Crystal  Space group  System  experiment  Functional  Remark  Result
TiSi  P2$_{1}$3  -  -  DFT-PBE  -  volume 15.4 Å³/atom
Ca$_{3}$UN$_{4}$  Cmmm  -  -  r2SCAN+rVV10  -  formation energy -1.54 eV/atom
Zr$_{2}$Pt  I4/mmm  -  -  DFT-PBEsol  -  phonon-limited resistivity at 300 K 16.4 μΩ cm
Ti$_{4}$Mo$_{3}$Zn  Im$\bar{3}$m  -  -  DFT-r2SCAN  -  density 7.28 g/cm³; cohesive energy 4.72 eV/atom; states at Fermi level 1.11 per eV per atom
Ba$_{3}$HBr$_{5}$  Amm2  -  -  r2SCAN+rVV10  -  density 4.91 g/cm³; energy above competing phases 30 meV/atom; cohesive energy 4.06 eV/atom
Tl$_{4}$Ba$_{3}$S$_{5}$  P$\bar{3}$m1  -  -  r2SCAN+rVV10  -  hole mass in the heaviest direction 8.61 mₑ; holes' distance to the next band at their edge 1.26 eV; electrons' least distance to the next band, among the states near their edge 0.09 eV; holes' least distance to the next band, among the states near their edge 0.98 eV; mean mass of the heavier carrier 0.86 mₑ
MnFe$_{3}$N  Pm$\bar{3}$m  -  -  DFT-r2SCAN  -  volume 11.2 Å³/atom
ScFeC$_{2}$  P4/nmm  -  -  DFT-r2SCAN  -  largest atomic moment 2.14 μB; magnetisation 0.00 T; size of the spin polarisation at Fermi level 0.0 %; lead of parallel spins over the best other order -73 meV per magnetic atom
Cs$_{2}$SnAs$_{2}$  Ibam  -  volume = 39.40 Å³/atom (diffraction)  r2SCAN+rVV10  -  volume 39.3 Å³/atom
NaCaBO$_{3}$  P$\bar{6}$2m  -  -  DFT-r2SCAN  without LO-TO splitting  highest zone-center phonon frequency 1333 cm-1
WOBr$_{2}$  C2/m  -  WOBr2 (phase not stated): density = 6.13 g/cm³  r2SCAN+rVV10  -  density 6.96 g/cm³; cohesive energy 4.72 eV/atom; states at Fermi level 0.28 per eV per atom
CdSnSeBr$_{2}$  Cmcm  gap: HSE06, wavelength: 589, thickness: 500  -  r2SCAN with independent particles and HSE06's gap, at long wavelengths  -  long-wave refractive index by independent particles 2.39; long-wave birefringence by independent particles 0.082
RbInBr2  P4/mmm  -  -  r2SCAN+rVV10  -  density 4.00 g/cm³; cohesive energy 2.93 eV/atom
RbTaMoO$_{6}$  C2  -  -  r2SCAN, of the electrons alone, at long wavelengths  -  refractive index 2.090; birefringence 0.076
NaSrN  P4/nmm  -  -  DFT-HSE06  -  calculated least direct gap 1.73 eV
Sn4SeBr6  Cm  -  -  r2SCAN+rVV10  -  volume 30.3 Å³/atom